Simulation summary

1. ScS<sub>2</sub> in C2/m, monoclinic: HSE06 hybrid DFT calculated smallest valence-to-conduction band gap at the same k-point 2.684 eV, isotropic shear modulus μ (Hill approximation) 41.28 GPa, Hill-averaged Young's modulus 106.5 GPa, Poisson's ratio (Voigt–Reuss–Hill average) 0.290, longitudinal acoustic velocity (polycrystalline average) 6.725 km s⁻¹, polycrystalline transverse sound velocity 3.655 km s⁻¹
2. CsBrF<sub>2</sub> in P6<sub>3</sub>/mmc, hexagonal, on the lattice of CsIF2: WC calculated smallest valence-to-conduction band gap at the same k-point 3.005 eV
3. Zn₆SSeTe₄ in Cm: DD-RSH-CAM+SOC calculated smallest valence-to-conduction band gap at the same k-point 2.134 eV
4. Al<sub>2</sub>Sr<sub>3</sub>O<sub>6</sub> in I4/mmm, tetragonal, +1.2% biaxial strain in the (100) plane: LAK calculated smallest valence-to-conduction band gap at the same k-point 2.822 eV; vs experiment: unstrained Al2Sr3O6 (Pa-3): band gap 6.3 eV
5. PdRb<sub>2</sub>S<sub>2</sub> in Cmc2<sub>1</sub>, orthorhombic: r2SCAN meta-GGA calculated smallest valence-to-conduction band gap at the same k-point 1.733 eV
6. Ag5S2Cl in C2/m: PBE0-1/3 calculated smallest valence-to-conduction band gap at the same k-point 4.334 eV
7. SnLiCl<sub>3</sub> in P1, triclinic: DD-r2SCANH calculated smallest valence-to-conduction band gap at the same k-point 5.467 eV
8. SnKAs in P6<sub>3</sub>mc, hexagonal: HSE06@PBE calculated smallest valence-to-conduction band gap at the same k-point 0.663 eV
9. AgRb<sub>5</sub>O<sub>2</sub>Se in P4/mmm, tetragonal: DD-r2SCANH calculated smallest valence-to-conduction band gap at the same k-point 3.692 eV
10. C<sub>4</sub>H<sub>5</sub>IN<sub>2</sub>O in P-1, triclinic, at 2 GPa: optB86b-vdW calculated smallest valence-to-conduction band gap at the same k-point 3.484 eV
11. C<sub>14</sub>H<sub>8</sub>S<sub>2</sub> in P2<sub>1</sub>/c, monoclinic, at 4 GPa: r2SCAN+D3(BJ) calculated smallest valence-to-conduction band gap at the same k-point 2.283 eV
12. tetragonal TiPbO<sub>3</sub>, +2.25% shear strain between [110] and [001]: HISS calculated smallest valence-to-conduction band gap at the same k-point 4.474 eV, hole effective mass (harmonic mean over directions) 0.546 m0
13. Al<sub>3</sub>In<sub>3</sub>As<sub>5</sub>Sb in P3m1, trigonal, on the lattice of In3Al3P5Sb: HSE06 hybrid DFT calculated smallest valence-to-conduction band gap at the same k-point 0.552 eV
14. CoBaNaH<sub>6</sub> in F-43m, cubic, +1.12% shear strain between [110] and [001]: LC-ωPBE calculated smallest valence-to-conduction band gap at the same k-point 9.701 eV, E(ε) − E(0) 0.076 meV per atom, τ<sub>shear</sub> 0.158 GPa
15. Cd6S2SeTe3 in P3m1, +2% uniaxial strain along [0001], other dimensions held: r2SCAN meta-GGA calculated smallest valence-to-conduction band gap at the same k-point 0.450 eV
16. SiTe in Cmc21, +0.75% uniaxial strain along [001]: HSE06 hybrid DFT calculated smallest valence-to-conduction band gap at the same k-point 0.909 eV
17. SOI<sub>2</sub> in P2<sub>1</sub>/c, monoclinic, at 1 GPa: HSE06+D3(BJ) calculated smallest valence-to-conduction band gap at the same k-point 1.921 eV
18. Ge<sub>3</sub>Si<sub>3</sub>N<sub>8</sub> in R3, rhombohedral, -3% uniaxial strain along [0001]: LC-ωPBE (remark: doubtful: the step to a band edge, which was taken from another method's bands, may not hold here) calculated smallest valence-to-conduction band gap at the same k-point 10.55 eV
19. CaBa<sub>4</sub>Te<sub>5</sub> in R-3m, rhombohedral, -1.5% biaxial strain in the (0001) plane: HSE06 hybrid DFT calculated smallest valence-to-conduction band gap at the same k-point 2.708 eV, E(ε) − E(0) 3.160 meV per atom, average in-plane normal stress (+ tensile, − compressive) -0.748 GPa
20. Be<sub>2</sub>Hg<sub>3</sub>Se<sub>4</sub>Te in Imm2, orthorhombic: HISS+SOC calculated smallest valence-to-conduction band gap at the same k-point 0.884 eV
21. V<sub>2</sub>Ag<sub>2</sub>MgBaO<sub>8</sub> in P-3, trigonal, +1.6% uniaxial strain along [0001], other dimensions held: r2SCAN meta-GGA calculated smallest valence-to-conduction band gap at the same k-point 3.191 eV
22. VLi<sub>3</sub>O<sub>4</sub> in I-42m, tetragonal: HSE06 hybrid DFT calculated smallest valence-to-conduction band gap at the same k-point 5.760 eV; vs experiment: VLi3O4 (Pmn21): optical gap 3.87 eV (single crystal, UV-visible transmission edge)
23. C3Cl3BrN2S3 in P21/m: PBEsol0 calculated smallest valence-to-conduction band gap at the same k-point 3.358 eV
24. Cd<sub>2</sub>PbSeTe<sub>2</sub> in Cm, monoclinic: optB86b-vdW calculated smallest valence-to-conduction band gap at the same k-point 1.431 eV